DFT results

Compound	Space group	System	Method	Remark	Result	expt.
Nb2InC	R3m	-	DFT-PBEsol	-	(ρλ)_ab 11.71 10⁻¹⁶ Ω m²; c-axis resistivity–mean free path product 40.11 10⁻¹⁶ Ω m²	-
Pd3Zr	Pm-3m	-	hybrid DFT (HSE06)	-	average volume per atom 15.9 Å³ per atom	Pd3Zr (P63/mmc): volume 15.74 Å³/atom (diffraction)
AgBa2IO2	R-3m	-	DFT-PBEsol	-	electron band mass 0.81 m_0	-
Al2AsGa3P4	Imm2	-	hybrid DFT (HSE06)	-	average volume per atom 20.9 Å³ per atom	-
F6PdSn	R-3	-	DFT (r2SCAN)	doubtful: two programs disagree under PBEsol	average volume per atom 14.6 Å³ per atom	-
AsBi3S6	R3m	-	GW (G0W0 from HSE06)	-	computed E_gap 0.85 eV	-
Ca2FN2	C2/c	-	hybrid DFT (HSE06)	-	DOS near EF (about ±0.2 eV) 0.149 states/eV per atom	-
GeS6Si2	Fdd2	-	DFT-PBEsol	-	electron band mass 0.88 m_0	-
CaGeN	P4/nmm	-	SOGGA	-	computed E_gap 0.00 eV	-
Nb4S3Se5	P3m1	-	r2SCAN+D3(BJ)	-	crystallographic density Dx 5.609 g/cm3; average nearest-neighbor distance 2.534 Å; a-axis lattice constant 3.413 Å; c-axis lattice parameter 25.33 Å; avg. NN distance at the Nb site (6 neighbors) 2.551 Å	-
MgAgCl3	R-3	+3% biaxial strain in the (0001) plane	DFT (r2SCAN)	doubtful: the cell's symmetry or starting geometry may have kept it from a lower structure	strain energy per atom 9.133 meV per atom; direction-averaged in-plane stress σip (positive for tension) 1.209 GPa	-
scheelite O4ScV	-	(001) plane strained biaxially by +1.5%	PBEsol+U	-	average volume per atom 10.6 Å³ per atom	unstrained O4ScV (I41/amd): volume 11.79 Å³/atom (296 K, diffraction)
Al4ScTi	F-43m	constrained to the ScHfAl4 lattice	DFT-PBEsol	-	lowest optical-branch frequency at the BZ center (negative for an imaginary mode) 131.6 1/cm	-
KLiZnTe2	P3m1	-	LDA+U	-	average volume per atom 27.2 Å³ per atom	-
GeSi2Sn	Pmm2	-	SOGGA11	-	DOS near EF (about ±0.2 eV) 0.193 states/eV per atom	-
AgCuZr2	P4mm	-	r2SCAN+SOC	-	E_form -0.11 eV atom⁻¹	-
BNaO4Ti	I-4	-	hybrid DFT (HSE06)	without LO-TO splitting	highest optical phonon frequency at Γ 1000 1/cm	-
SrTe2	I4/mcm	-	DFT (r2SCAN)	-	isotropic shear modulus μ (Hill approximation) 20.85 GPa; VRH Young's modulus 52.12 GPa; elastic stiffness constant C11 58.87 GPa; elastic stiffness constant C12 38.34 GPa; elastic stiffness constant C13 17.09 GPa	-
CdO4Zn3	P-4m2	-	N12-SX	-	computed E_gap 1.90 eV	CdO4Zn3 (alloy, P63mc): band gap 2.46 eV (film, near-band-edge luminescence)
NiPdV4	P2/m	-	HSE03	-	average volume per atom 12.8 Å³ per atom	-
BiO5PbV	P-1	-	r2SCANh	-	computed min. direct gap 3.889 eV	-
Ba3Sn2O7	Cmmm	-1% biaxial strain in the (001) plane	DFT-PBEsol	without LO-TO splitting	highest optical phonon frequency at Γ 673 1/cm	-
MgIn2SeS3	P1	+3.6% uniaxial strain along [100]	DFT (r2SCAN)	-	lowest optical-branch frequency at the BZ center (negative for an imaginary mode) 77.93 1/cm; direction-averaged optical dielectric constant 5.051; static refractive index n(0) averaged over directions 2.247	-
Ru3Zn	I4/mmm	-	DFT (r2SCAN)	-	E_form 0.15 eV atom⁻¹	-